Calculated properties

| Crystal | Symmetry | Case | Functional | Remark | Result | measured |
|---|---|---|---|---|---|---|
| trigonal calcium zirconium trioxide (CaZrO$_3$) | #156 | -1% isotropic strain within the (0001) plane | DFT-LDA | - | V/N 11.9 Å^3/atom | unstrained CaZrO3 (Pm-3m): volume = 12.99 Å³/atom (diffraction) |
| rock-salt potassium fluoride | - | pressurized to 2.5 GPa | r2SCAN meta-GGA | - | lattice parameter a 5.212 Å; density 2.726 g/cm^3; mean NN distance 2.606 Å; shortest center-to-vertex distance in the F coordination polyhedron 2.606 Å; distance from F to its farthest first-shell neighbor 2.606 Å; volume change -5.819 % | KF (Fm-3m) at ambient pressure: a = 5.34 Å (298 K, x-ray diffraction); KF (carobbiite, Fm-3m) at ambient pressure: density = 2.48 g/cm³ |
| β-TaRu | - | - | rSCAN | - | V/N 15.7 Å^3/atom | volume = 16.19 Å³/atom (diffraction) |
| orthorhombic NaLiCr$_2$F$_8$ | #71 | - | HSE06 hybrid DFT | - | max. atomic spin moment m$_s$ 2.392 μB | - |
| trigonal In4TeSeS2 | P3m1 | -3% equibiaxial strain in (0001) | PBE+D3(BJ) | doubtful: the gap is so narrow that the bands may be crossed or inverted | computed band gap E$_g$ 0.06 eV | - |
| orthorhombic GaAl$_2$N$_3$ | #21 | pressurized to 7.5 GPa | LAK | - | electron band mass 0.39 m_0 | - |
| trigonal Ge$_2$Si$_5$C$_5$ | #156 | - | SCAN | doubtful: it includes the strain energy of another functional's geometry | enthalpy of formation 0.56 eV per atom | - |
| monoclinic NaMgBO$_3$ | #15 | -0.5% [100] uniaxial strain | DFT (PBEsol) | - | energy relative to the unstrained structure 0.158 meV atom⁻¹; σ (uniaxial, tension positive) -1.011 GPa | - |
| tetragonal SrCaZr$_2$O$_6$ | #121 | -2% [001] uniaxial strain | DFT (PBEsol) | - | lattice parameter a 5.710 Å; unit-cell parameter c 8.122 Å; density 5.094 g/cm^3; mean NN distance 2.151 Å; shortest center-to-vertex distance in the O coordination polyhedron 2.030 Å; distance from O to its farthest first-shell neighbor 2.095 Å | - |
| trigonal Mo$_3$TiS$_5$Se$_3$ | #156 | in the Hf$_3$TiS$_5$Se$_3$ lattice | HSEsol | - | computed band gap E$_g$ 0.00 eV | - |
| orthorhombic Ta$_5$B$_6$ | #65 | - | DFT (PBEsol) | - | electronic DOS in a window of about ±0.4 eV centered on the Fermi energy 0.249 states/eV per atom | - |
| tetragonal HfZrTi$_2$O$_8$ | #89 | - | HSE06 hybrid DFT | - | computed band gap E$_g$ 4.64 eV | - |
| rhombohedral PbSnSe$_2$ | #166 | - | LAK | - | V/N 30.4 Å^3/atom | - |
| rhombohedral RbLuF$_4$ | #166 | - | DFT (PBEsol) | - | shear modulus (VRH average) 29.60 GPa; polycrystalline Young's modulus (Hill) 76.31 GPa; single-crystal elastic constant C11 103.6 GPa; single-crystal elastic constant C12 52.49 GPa; single-crystal elastic constant C13 34.39 GPa; single-crystal elastic constant C33 96.33 GPa | - |
| rhombohedral scandium orthoaluminate (ScAlO$_3$) | #155 | pressurized to 4 GPa | revPBE | doubtful | electron band mass 1.94 m_0 | - |
| AuBi4 | Ccce | - | LDA (VWN) | - | computed band gap E$_g$ 0.00 eV | - |